Within r2SCAN, MgNaAgSnS4 (I-4) (+2.4% uniaxial strain along [001]) (remark: without LO-TO splitting) is found to have a highest Γ-point phonon frequency of 348 cm-1. Within PBEsol, Ba2SbH (P4/nmm) (remark: without LO-TO splitting) is found to have a highest Γ-point phonon frequency of 829 cm-1. NiSc2O (R3m) was studied in r2SCAN (remark: without LO-TO splitting), where its highest Γ-point phonon frequency equals 367 cm-1. Ag2CdSiSSe3 (Cm) (biaxially strained by +1% in the (001) plane) was studied in r2SCAN (remark: without LO-TO splitting), where its highest Γ-point phonon frequency equals 468 cm-1. Within PBEsol, B6NP5 (P3m1) (remark: without LO-TO splitting) is found to have a highest Γ-point phonon frequency of 974 cm-1. MgCd2Te3 (Cmc2_1) was studied in HSE06 (remark: without LO-TO splitting), where its highest Γ-point phonon frequency equals 247 cm-1. ZnNi2Sb (Fm-3m) was studied in LDA (remark: without LO-TO splitting), where its highest Γ-point phonon frequency equals 189 cm-1. Within PET-OMat-S (machine-learned potential), Cs2NaAlBr6 (Fm-3m) (remark: without LO-TO splitting) is found to have a highest Γ-point phonon frequency of 266 cm-1. SnGeHgO2Cl2 (Cm) was studied in PBEsol (remark: without LO-TO splitting), where its highest Γ-point phonon frequency equals 507 cm-1. Within PBEsol, RbLiMgTe2 (I-4m2) (remark: without LO-TO splitting) is found to have a highest Γ-point phonon frequency of 317 cm-1. In the lab, unstrained ZnSe (zinc blende, F-43m) shows a highest zone-centre phonon of 205 cm⁻¹ (powder, 300 K, Raman scattering). Within PBEsol, ZnSe (P6_3mc) (constrained to the ZnS lattice) (remark: without LO-TO splitting) is found to have a highest Γ-point phonon frequency of 294 cm-1. Within r2SCAN, AgSc2AsSe2 (I-4m2) (uniaxially strained by +3% along [100]) (remark: without LO-TO splitting) is found to have a highest Γ-point phonon frequency of 268 cm-1. Within PBEsol, ordered Ga0.2Al0.8P0.4As0.6 (I-4m2) (uniaxially strained by -0.75% along [110]) (remark: without LO-TO splitting) is found to have a highest Γ-point phonon frequency of 431 cm-1. Within HISS, MgNb2Rh3 (P4/mmm) (remark: without LO-TO splitting) is found to have a highest Γ-point phonon frequency of 308 cm-1. Within SevenNet-0 (machine-learned potential), InAl3Sb2As2 (Amm2) (remark: without LO-TO splitting) is found to have a highest Γ-point phonon frequency of 305 cm-1. Within HSE06, Ta5W (P-3m1) (remark: without LO-TO splitting) is found to have a highest Γ-point phonon frequency of 177 cm-1.